Co2ZrAl (Fm-3m) by r2SCAN -> formation energy from the elements -0.51 eV per atom
TiWTc2 (Fm-3m) by r2SCAN -> G 141 GPa, Young's modulus of elasticity 361 GPa
Pb7CuTi15NbO40(100) slab (Cm) by r2SCAN (remark: may be polar) -> surface energy γ 0.47 J/m²
BiAlO3 (P21/c) by r2SCAN+rVV10 -> D_calc 6.57 g cm⁻³, energy above the lowest-energy combination of other phases 85 meV per atom, E_coh 5.25 eV per atom [observed: BiAlO3 (perovskite, R3c): density = 8.201 g/cm³ (from unit-cell volume)]
Ti3CuAu2 (Pmma), neutral vacant copper site (Va_Cu), Cu-rich by r2SCAN -> formation enthalpy 1.78 eV
Sr6Cd2As2Te5 (R-3m) by r2SCAN+rVV10 -> volume 33.0 Å³ per atom
L10 PtZn(101) slab (P4/mmm) by learned potential, on a structure that it relaxed and DFT didn't -> ΔE_H* (MLFF energy and relaxation, not DFT-relaxed) -0.42 eV, ΔE_S* (MLFF energy and relaxation, not DFT-relaxed) -1.06 eV, MLIP-predicted adsorption energy difference (H minus S) at the MLIP-optimized geometry without DFT reoptimization 0.63 eV
boron monophosphide (BP) (P6_3mc), start: r²SCAN by GW (G0W0@r2SCAN) -> computed electronic band gap 2.23 eV [observed: BP (sphalerite): band gap = 2.1 eV (298 K, approximate)]
HgBe4Te5 (I-4), (211) surface by r2SCAN+rVV10 (remark: may be polar) -> surface energy γ 0.65 J/m²
Rb12K12AgO6Cl11(010) slab (C2) by r2SCAN+rVV10 -> surface energy γ 0.15 J/m²
Rb4Sn2Te7 (C2) by r2SCAN+rVV10 -> bulk modulus K 12 GPa
RbKBaSiTe4 (I222) by r2SCAN+rVV10 -> D_calc 4.49 g cm⁻³, E_coh 3.45 eV per atom
PdBi(10-10) slab (P6_3/mmc) by r2SCAN+rVV10 -> surface energy γ 0.94 J/m²
Sc5Zr2Ta3Os10 (C2/m), (10-1) surface by r2SCAN -> surface energy γ 3.01 J/m²
Ta3W12MoN24 (Cm) by r2SCAN -> bulk modulus K 276 GPa
In3Al3SiS8 (P222) by r2SCAN+rVV10 -> net magnetic moment μ 0.00 μB per atom
K3Hg6Cd2VS12 (I222) by r2SCAN+rVV10 -> volume 26.3 Å³ per atom
ZrGeTe4 (Cmc2_1) by vdW-DF-cx -> net magnetic moment μ 0.00 μB per atom
ZnTa27WSi8N40 (P-6m2) by r2SCAN -> D_calc 11.64 g cm⁻³, energy above the lowest-energy combination of other phases 71 meV per atom, E_coh 7.12 eV per atom, electronic DOS g(EF) 0.07 per eV per atom
SnWO4 (C2/c) by HSE06 -> volume 15.5 Å³ per atom [observed: SnWO4 (Pnna): volume = 13.65 Å³/atom (diffraction)]
Ca3TbAu2As4 (R-3m), neutral vacant terbium site (Va_Tb), Tb-rich by r2SCAN -> formation enthalpy 5.60 eV
PbTiO3 (R-3) by an optimally tuned hybrid (PBE-based, with a spin-orbit correction) -> computed energy difference ΔEg between the smallest direct and fundamental band gaps using the optimally tuned (OT) hybrid 0.39 eV
La5Sm3O12 (P3m1) by HSE06 -> volume 15.7 Å³ per atom
Li2H4TeO6 (P1) by r2SCAN+D4 -> net magnetic moment μ 0.00 μB per atom